formula & symmetry & case & method & result & observed \\
\hline
CuMnO2 & P-1 & +2.4% biaxial strain in the (100) plane & GGA-PBEsol & directional harmonic mean hole mass ⟨1/mh*⟩⁻¹ 1.963 m_e; maximum spin magnetic moment on a single atom 3.484 Bohr magnetons; strain energy 8.491 meV per atom; average of the two in-plane principal stresses (tension taken as positive) 5.171 GPa & unstrained CuMnO2 (triclinic, magnetically ordered, P-1): ordered moment = 3.05 μB (powder, for Mn, earlier neutron diffraction) \\
lead zirconate titanate 50/50 & R3m & -3% uniaxial strain along [0001] & PET-MAD-S 1.6 (machine-learned potential) & strain energy 6.699 meV per atom; longitudinal stress in uniaxial tension (+) or compression (−) -5.305 GPa & - \\